DFT results

[HSE06] ordered AlP0.5As0.5 [P3m1], (11-20) in-plane biaxial strain of -2.4%: calculated smallest direct gap = 2.475 eV
[PBEsol] c-boron monophosphide, +1.5% (110) biaxial strain, out-of-plane dimension fixed: calculated smallest direct gap = 3.112 eV; vs experiment: BP (F-43m): smallest direct gap = 4.25 eV (film, photo- and electroreflectance)